{"compound": "tetragonal SrPbGe2O6", "space_group": "P4/mmm, No. 123", "system": "neutral point defect V_O (site 1 of 2), simulation box of 30 atoms", "method": "PBEsol", "remark": "doubtful: the average over energy may be far from the value at the Fermi level itself, and can even change the other way", "DOS within ~0.4 eV of EF [states/eV per atom]": 0.006}
{"compound": "trigonal TiSnS4", "space_group": "P3m1, No. 156", "system": "neutral point defect S_i, relative to the pure elements, supercell of 24 atoms", "method": "PBE+D3(BJ)", "E_form [eV]": 0.59}
{"compound": "monoclinic YNbO4 (yttrium niobate)", "space_group": "P2/c, No. 13", "system": "(001) surface plane, slab thickness = 5.3 Å", "method": "PBEsol", "ionisation energy [eV]": 7.28}
{"compound": "Cu", "space_group": "Fm-3m", "method": "r2SCAN", "DOS within ~0.2 eV of EF [states/eV per atom]": 0.280, "mean carrier speed at the Fermi energy [10⁵ m/s]": 11.59}
{"compound": "Cd2SSe", "space_group": "R3m", "method": "PET-OMAD-S+D3(BJ) (machine-learned potential)", "V/N [Å³ per atom]": 25.6}
{"compound": "(001) orthorhombic FeCo4 surface", "space_group": "Immm, No. 71", "system": "slab thickness = 18.9 Å", "method": "vdW-DF-cx", "net spin moment [Bohr magnetons per atom]": 1.82}
{"compound": "(10-10) wurtzite cadmium selenide surface", "system": "slab thickness = 14.9 Å", "method": "HSE06@PBE", "ionisation energy [eV]": 6.21, "experiment": "CdSe (P63mc): ionisation energy 6.6 eV (photoemission threshold)"}
{"compound": "(10-10) trigonal NiCu2Al3 surface", "space_group": "P-3m1, No. 164", "system": "slab thickness = 7.1 Å", "method": "PBEsol", "γ_surf [J m-2]": 1.53}
{"compound": "monoclinic ordered Zr0.5Ti0.5Si", "space_group": "P21/m, No. 11", "system": "neutral point defect V_Zr, relative to the pure elements, supercell of 32 atoms", "method": "PET-MAD-S 1.6 (machine-learned potential)", "E_form [eV]": 3.74}
{"compound": "orthorhombic BaSrHfZrO6", "space_group": "Pmmm, No. 47", "method": "HSE06@PBE", "calculated Eg [eV]": 5.28}
{"compound": "α-quartz GeO2", "space_group": "P3221", "system": "(0001) surface, 7.6 Å film", "method": "PBE+D3(BJ)", "CBM depth below vacuum [eV]": 5.47}
{"compound": "ZrTiNbN3", "space_group": "Imm2", "system": "(010) surface, 4.4 Å film", "method": "PBEsol", "DOS within ~0.2 eV of EF [states/eV per atom]": 0.521}
{"compound": "(110) orthorhombic ZrGeTe4 surface", "space_group": "Cmc21, No. 36", "system": "slab thickness = 3.8 Å", "method": "HSE06@PBE", "calculated Eg [eV]": 2.02, "experiment": "bulk ZrGeTe4 (Cmc21): band gap 0.5 eV (photoresponse onset)"}
{"compound": "α-Sn", "space_group": "Fd-3m", "system": "(110) surface, 11.6 Å film, hydrogen-capped", "method": "PBEsol", "CBM depth below vacuum [eV]": 4.10}
{"compound": "(001) MoPt2-type VNi2 surface", "system": "slab thickness = 7.5 Å", "method": "r2SCAN", "remark": "doubtful: it includes the strain energy of another functional's geometry", "γ_surf [J m-2]": 2.98}
{"compound": "MoN", "space_group": "P63/mmc", "system": "neutral O interstitial, under -0.8% of biaxial strain in the (0001) plane, 32-atom cell", "method": "optB88-vdW", "DOS within ~0.4 eV of EF [states/eV per atom]": 0.402}
{"compound": "orthorhombic ordered Hf0.5Ti0.5Si", "space_group": "Pmc21, No. 26", "method": "PBE", "V/N [Å³ per atom]": 16.2}
{"compound": "rock-salt yttrium antimonide", "space_group": "Fm-3m, No. 225", "method": "PBE", "V/N [Å³ per atom]": 29.8, "experiment": "volume 29.28 Å³/atom (diffraction)"}
{"compound": "cubic ordered CdSe0.75S0.25", "space_group": "P-43m, No. 215", "method": "PBE+D3", "θD from the mean sound velocity [K]": 179.8}
{"compound": "trigonal MoSeS (molybdenum sulfide selenide)", "space_group": "P-3m1, No. 164", "system": "point defect Sb_Se (site 1 of 2), doped with 25% antimony", "method": "r2SCAN+D3(BJ)", "a [angstrom]": 3.215, "length of lattice vector c [angstrom]": 26.08, "mean dopant–neighbour distance over the 3 closest atoms [angstrom]": 2.860, "change in cell volume per atom [%]": 1.790}
{"compound": "cubic Li2ZnCl4 (lithium tetrachlorozincate)", "space_group": "Fd-3m, No. 227", "method": "PBE+D3", "V/N [Å³ per atom]": 19.5, "experiment": "volume 19.77 Å³/atom (diffraction)"}
{"compound": "(11-20) rhombohedral SrZrO2 surface", "space_group": "R3m, No. 160", "system": "slab thickness = 3.6 Å", "method": "MACE-MPA-0 (machine-learned potential)", "γ_surf [J m-2]": 0.39}
{"compound": "wurtzite InAs", "space_group": "P63mc", "system": "(10-10) surface, 14.9 Å film", "method": "PBEsol", "γ_surf [J m-2]": 0.48, "experiment": "InAs (F-43m): surface energy 0.43 J/m² (single crystal, (110) face, indentation)"}
{"compound": "Al2Ga3As5", "space_group": "Cm", "system": "Ge substituting for Al (site 2 of 2), 1 in 6", "method": "LDA", "remark": "doubtful", "energy of substitution [eV]": 1.64}